Calculated properties

| Compound | Space group | Case | observed | Functional | Remark | Volume [Å³ per atom] |
|---|---|---|---|---|---|---|
| GeClBr | C2/m | at 2 GPa | - | DFT (LDA) | - | 23.8 |
| Ti$_2$NSb | No. 160 | - | - | HSE12 | - | 14.1 |
| HfNbMn2 | P4/mmm | - | - | rev-vdW-DF2 | - | 14.8 |
| VRh | Cmcm | - | VRh (P4/mmm): volume = 13.58 Å³/atom (diffraction) | HSEsol | - | 12.9 |
| Al$_4$NP$_3$ | No. 38 | - | - | GFN1-xTB (tight binding) | - | 19.4 |
| SrZrO$_2$S | No. 99 | - | - | DFT-r2SCAN | - | 18.5 |
| AlB2-type NbB2 | P6/mmm | -1.6% biaxial strain in the (10-10) plane | - | PET-OMAD-S (machine-learned potential) | - | 8.9 |
| TiTa$_3$Nb$_4$ intermetallic | No. 123 | - | - | DFT-r2SCAN | - | 17.9 |
| half-Heusler TiIrAs | F-43m | +1% biaxial strain in the (001) plane | - | vdW-DF-C09 | - | 17.3 |
| lithium yttrium arsenide Li$_3$YAs$_2$ | No. 164 | - | - | MS2 | - | 17.2 |
| Rb$_3$K$_3$Hg$_3$Te$_2$Se | No. 44 | under 1 GPa | - | r²SCAN+SOC | - | 34.3 |
| lanthanum yttrium scandium oxide La$_2$YScO$_6$ | No. 187 | - | - | MACE-MPA-0 (machine-learned potential) | - | 20.0 |
| CuInSSe | I212121 | -0.75% uniaxial strain along [001] | - | CHGNet 0.3.0 (machine-learned potential) | - | 23.5 |
| sodium bismuth telluride NaBiTe$_2$ | No. 166 | - | - | DFT-r2SCAN | - | 33.0 |
| LaPt$_4$Zn intermetallic | No. 65 | - | - | SCAN+rVV10 | - | 17.7 |
| cubic aluminum nitride | No. 216 | uniaxial strain ε = -1% along [111] | unstrained AlN (P63mc): volume = 10.43 Å³/atom (diffraction) | MEAM (force field) | - | 10.4 |
| calcium palladium copper germanide CaPdCuGe$_2$ | No. 119 | - | - | MS-PBEl | - | 18.3 |
| magnesium aluminum germanide Mg$_6$AlGe | No. 123 | - | - | DFT-HSE06 | - | 20.4 |
| Hg4SeTe3 | P3m1 | - | - | DFT (LDA) | - | 32.2 |
| Sn$_5$Si$_2$C | No. 156 | under 2 GPa | - | GFN1-xTB (tight binding) | - | 24.0 |
| Ag2ZnI4 | P-42m | - | - | DFT-PBEsol | - | 34.4 |
| As$_2$GeO$_5$ | No. 36 | - | - | DFT-PBEsol | doubtful: two programs disagree under PBEsol | 14.1 |
| scandium disilicide (ScSi$_2$) | No. 191 | - | volume = 15.02 Å³/atom (diffraction) | DFT-PBEsol | - | 16.5 |
| CsNa$_2$SbSe$_4$ | No. 121 | - | - | r²SCAN+SOC | - | 34.0 |